Calculated properties

r2SCAN+rVV10 predicts that Fr2AmCl8 (francium americium chloride) (C2/m) has a max. atomic-sphere spin moment ms of 5.09 μ_B.
r2SCAN predicts that Ag2PdAlF6 (silver palladium aluminum fluoride) (P-1) has a max. atomic-sphere spin moment ms of 0.81 μ_B.
r2SCAN predicts that Sr3OsO6 (strontium osmium oxide) (P-1) has a max. atomic-sphere spin moment ms of 0.86 μ_B.
r2SCAN gives VNi9Sb2 (vanadium nickel antimonide) (P4/mmm) a max. atomic-sphere spin moment ms of 0.34 μ_B.
r2SCAN gives CaRhF6 (P312) a max. atomic-sphere spin moment ms of 0.58 μ_B.
r2SCAN+U gives SrFeTi(PO4)3 (R3c) a max. atomic-sphere spin moment ms of 4.05 μ_B, an average spin splitting in the highest 1 eV of occupied states of 0.008 eV, an average spin splitting in the lowest 1 eV of unoccupied states of 0.004 eV and a ΔE (lowest non-altermagnetic order minus lowest altermagnetic order) of 6.3 meV per magnetic atom.
r2SCAN+U gives Ba2AcNpO6 (barium actinium neptunium oxide) (P21/c) a max. atomic-sphere spin moment ms of 1.85 μ_B and a ΔE (lowest non-altermagnetic order minus lowest altermagnetic order) of -0.7 meV per magnetic atom.
r2SCAN predicts that V5Zn2 (I4/mmm) has a max. atomic-sphere spin moment ms of 1.70 μ_B.
r2SCAN+U+rVV10 predicts that CoTeO4 (P2/m) has a max. atomic-sphere spin moment ms of 2.60 μ_B.
r2SCAN+U predicts that Li5Mn2Fe3O10 (lithium manganese iron oxide) (P-1) has a max. atomic-sphere spin moment ms of 3.97 μ_B.
r2SCAN predicts that CrMnB (chromium manganese boride) (Fddd) has a max. atomic-sphere spin moment ms of 2.29 μ_B and a ΔE (lowest non-altermagnetic order minus lowest altermagnetic order) of -55 meV per magnetic atom.
r2SCAN gives intermetallic NiPt (P2/m) a max. atomic-sphere spin moment ms of 1.12 μ_B. Experiment gives Ni0.5Pt0.5 (alloy, Fm-3m) an ordered moment of 0.28 μB (for Ni, magnetic diffuse neutron scattering).
r2SCAN gives intermetallic La3Fe2 (C2/m) a max. atomic-sphere spin moment ms of 2.73 μ_B.
r2SCAN+rVV10 predicts that Ba2ZnUSe5 (barium zinc uranium selenide) (Cmc21) has a max. atomic-sphere spin moment ms of 1.99 μ_B and a ΔE (lowest non-altermagnetic order minus lowest altermagnetic order) of -1.0 meV per magnetic atom.
r2SCAN+rVV10 predicts that La3GdO (lanthanum gadolinium oxide) (Pm-3m) has a max. atomic-sphere spin moment ms of 7.82 μ_B.
r2SCAN predicts that MnAl (Pmma) has a max. atomic-sphere spin moment ms of 3.32 μ_B. When MnAl (τ, P4/mmm) is measured, the ordered moment is 1.94 μB (for Mn).
r2SCAN predicts that intermetallic Ta4MoFe3 (Pmmm) has a max. atomic-sphere spin moment ms of 1.68 μ_B.
r2SCAN+rVV10 predicts that Rb2CoVS4 (rubidium cobalt vanadium sulfide) (Fddd) has a max. atomic-sphere spin moment ms of 1.90 μ_B.
r2SCAN+U gives SrLaMnSbO6 (Pc) a max. atomic-sphere spin moment ms of 4.21 μ_B and a ΔE (lowest non-altermagnetic order minus lowest altermagnetic order) of -0.2 meV per magnetic atom.
r2SCAN predicts that intermetallic Eu5Pb3 (I4/mcm) has a max. atomic-sphere spin moment ms of 6.96 μ_B and a ΔE (lowest non-altermagnetic order minus lowest altermagnetic order) of -28 meV per magnetic atom.
r2SCAN+U predicts that MgMnGaO4 (magnesium manganese gallium oxide) (P4122) has a max. atomic-sphere spin moment ms of 3.37 μ_B and a ΔE (lowest non-altermagnetic order minus lowest altermagnetic order) of -2.3 meV per magnetic atom.
r2SCAN+U gives Pb2MnWO6 (lead manganese tungsten oxide) (Fm-3m) a max. atomic-sphere spin moment ms of 4.19 μ_B.
r2SCAN+U+rVV10 predicts that RbNaFeBr4 (rubidium sodium iron bromide) (P21) has a max. atomic-sphere spin moment ms of 3.53 μ_B, an average spin splitting in the highest 1 eV of occupied states of 0.010 eV, an average spin splitting in the lowest 1 eV of unoccupied states of 0.004 eV and a ΔE (lowest non-altermagnetic order minus lowest altermagnetic order) of -0.2 meV per magnetic atom.
r2SCAN predicts that La2GeRuO8 (C2) has a max. atomic-sphere spin moment ms of 0.85 μ_B.